Calculated properties

Task: estimate the PBEsol+U result for tetragonal ordered SrHf0.5Ti0.5O3 in I4/m (under biaxial strain of +3% in the (110) plane).
Answer: volume 13 Å³ per atom

Q: What does r2SCAN give for hexagonal NaFeN in P6_3mc (biaxially strained by +1% in the (10-10) plane, cell otherwise fixed)?
A: The theoretical band gap is 0.5 eV.

Task: estimate the PET-OMat-S (machine-learned potential) result for Pb2WMoO8 in I-4 (+3% biaxial strain in the (100) plane).
Answer: energy relative to the unstrained cell 5.943 meV/atom and mean in-plane stress, positive in tension 1.869 GPa

Q: What does SevenNet-l3i5 (machine-learned potential) give for AgSbSeTe in P3m1?
A: The energy of formation is -0.1 eV per atom.

Task: estimate the PBEsol result for alpha-GeTe in R3m.
Answer: shear modulus (Hill average) 34.41 GPa, Young's modulus (Hill average) 82.27 GPa, elastic constant C11 108.3 GPa, elastic constant C12 18.54 GPa and elastic constant C13 26.41 GPa
When it is measured, the shear modulus is 23.4 GPa (ultrasonic pulse-echo time of flight) and the Young's modulus is 50.9 GPa (resonant ultrasound spectroscopy at room temperature).

Q: What does LAK give for trigonal TaMoN2 in P-3m1?
A: The density of states within about 0.2 eV of the Fermi level is 0.387 states/eV per atom and the mean Fermi velocity is 6.272 10⁵ m/s.

Task: estimate the PBE0@PBE result for Na2SO in P31m (+2% biaxial strain in the (0001) plane, other dimensions held).
Answer: theoretical smallest direct gap 3.627 eV

Q: What does PBE give for tetragonal ordered MgS0.25Te0.75 in P-4m2 (under biaxial strain of -0.75% in the (001) plane)?
A: The energy relative to the unstrained cell is 0.411 meV/atom and the mean in-plane stress, positive in tension is -0.281 GPa.

Task: estimate the PBE result for tetragonal TaAgAl2 in I4/mmm.
Answer: density 8.485 g/cm³, mean distance to the nearest neighbour 2.834 Å, lattice constant a 4.194 Å, lattice constant c 7.627 Å and mean distance from the Ag site to its 12 nearest neighbours 2.878 Å

Q: What does LDA (VWN) give for tetragonal SmPd2Ga2 in I4/mmm (under biaxial strain of -2% in the (110) plane)?
A: The theoretical band gap is 0.0 eV.

Task: estimate the PBE result for monoclinic Ag4CuNiSn2 in Pm (under biaxial strain of +0.8% in the (100) plane).
Answer: lattice constant a 5.188 Å, lattice constant b 4.645 Å, lattice constant c 5.874 Å, density 9.289 g/cm³, mean distance to the nearest neighbour 2.760 Å and shortest distance from Ni to its first shell of neighbours 2.702 Å

Task: estimate the r2SCAN+rVV10 result for Fe2Pt3 in R-3m (no spin) (remark: doubtful: it includes the strain energy of another functional's geometry).
Answer: energy relative to the ferromagnetic start 964.4 meV per Fe atom